r2SCAN+D3(BJ)-ATM gives Th5Sb3 (P63/mcm) (at 2 GPa) a cell volume per atom of 29.7 A^3/atom.

PBE predicts that In2O3 (Fdd2) (remark: doubtful) has a cell volume per atom of 12.8 A^3/atom. As measured, In2O3 (R-3c) has a volume of 12.61 Å³/atom (diffraction).

PBE+U predicts that Cr3FeO6 (Cmc21) has a cell volume per atom of 10.3 A^3/atom.

PET-OMat-S (machine-learned potential) gives CdCuB4H16 (Cmm2) a cell volume per atom of 8.9 A^3/atom.

MACE-MPA-0 (machine-learned potential) gives HfZrTi2O8 (Amm2) a cell volume per atom of 10.9 A^3/atom.

PBE gives RbLaS2 (R-3m) (-2% biaxial strain in the (0001) plane) a cell volume per atom of 30.3 A^3/atom. When unstrained RbLaS2 (R-3m) is measured, the volume is 30.54 Å³/atom (293 K, diffraction).

MACE-MPA-0 (machine-learned potential) predicts that BaFeCoAs2 (I-4m2) (+1.2% biaxial strain in the (100) plane) has a cell volume per atom of 20.0 A^3/atom.

PBEsol predicts that HfSe2 (P42/nmc) (at 2 GPa) has a cell volume per atom of 22.4 A^3/atom.

AM05 predicts that BaSnO3 (Pm-3m) (at 8 GPa) has a cell volume per atom of 13.7 A^3/atom. Measurements on BaSnO3 (Pm-3m) at ambient pressure find a volume of 13.87 Å³/atom (diffraction).

PBE predicts that NaLi7O4 (Cm) has a cell volume per atom of 9.5 A^3/atom.

r2SCAN+rVV10 gives B2 TiPt a cell volume per atom of 15.7 A^3/atom. In the lab, it shows a volume of 16.26 Å³/atom (diffraction).

r2SCAN+rVV10 gives wurtzite InSb a cell volume per atom of 34.8 A^3/atom. Experimentally, InSb (F-43m) has a volume of 33.85 Å³/atom (diffraction).

MACE-MPA-0 (machine-learned potential) predicts that Ta4VC5 (C2/m) (at 9 GPa) has a cell volume per atom of 10.6 A^3/atom.

PBEsol gives BaNb2O6 (P4/mmm) a cell volume per atom of 14.0 A^3/atom. As measured, BaNb2O6 (P21/c) has a volume of 13.86 Å³/atom (diffraction).

PBE predicts that rutile VO2 (P42/mnm) (no spin) has a cell volume per atom of 9.9 A^3/atom. Experimentally, VO2 (P42/mnm) has a volume of 9.77 Å³/atom (diffraction).

PBEsol predicts that La3NbO7 (Cmcm) has a cell volume per atom of 14.7 A^3/atom. As measured, it has a volume of 15.01 Å³/atom (diffraction).